We ran DFT-PBEsol on Fe7Pt8Ni [Cmmm] and found that its cell parameter a is 10.75 Å, its unit cell dimension b is 14.79 Å, its unit-cell parameter c is 2.683 Å, its D_calc is 15.65 g cm⁻³, its mean NN distance is 2.646 Å and its smallest first-neighbour distance of platinum is 2.643 Å.

We ran AM05 on lithium niobite (LiNbO₂) (+2% equibiaxial strain in (11-20)) and found that its harmonic mean of the directional hole effective masses is 0.668 m₀.

When LaLuSc2O6 [P4/mmm] is calculated with DFT-PBEsol, the cell volume per atom is 12.7 A^3/atom.

When InGaAl₂O₆ [R3] is calculated with DFT-r2SCAN, the conduction-band effective mass is 0.32 m₀.

We ran DFT-PBEsol on In₂GaAlSb₄ [R3m] (+3% equibiaxial strain in (0001)) and found that its cell parameter a is 4.615 Å, its unit-cell parameter c is 43.09 Å, its D_calc is 5.099 g cm⁻³, its mean NN distance is 2.729 Å, its smallest first-neighbour distance of indium is 2.823 Å and its d_max from In to its first coordination shell is 2.831 Å.

We ran HSE06@PBE on a sheet of In3GaSe4 and found that its calculated band gap Eg is 2.10 eV.

We ran PET-OMat-S (machine-learned potential) on CdFeOS [R3m] (-0.5% uniaxial strain along [0001]) (remark: doubtful: it relaxed to a cell whose proportions differ from the given one's by over 8%) and found that its cell volume per atom is 15.3 A^3/atom.

We ran AM05 on hafnium nitride [P6₃/mmc] and found that its cell volume per atom is 11.7 A^3/atom. Measurements on HfN (Fm-3m) find a volume of 11.53 Å³/atom (diffraction).

When sodium iodide [Fm-3m] (P = 4 GPa) is calculated with DFT-HSE06, the calculated band gap Eg is 5.23 eV. In experiments on NaI (Fm-3m) at ambient pressure, the band gap is 5.89 eV.

When InBiFe2O6 [R3] is calculated with DFT-HSE06, the magnetic moment per atom is 0.00 μ_B/atom.

When germanium diselenide [Fdd2] (+1.5% equibiaxial strain in (001)) is calculated with DFT-PBE, the d_max from Ge to its first coordination shell is 2.413 Å.

We ran DFT (LDA) on Nb₄SSe₇ [P3m1] (-3% equibiaxial strain in (0001)) and found that its calculated band gap Eg is 0.00 eV.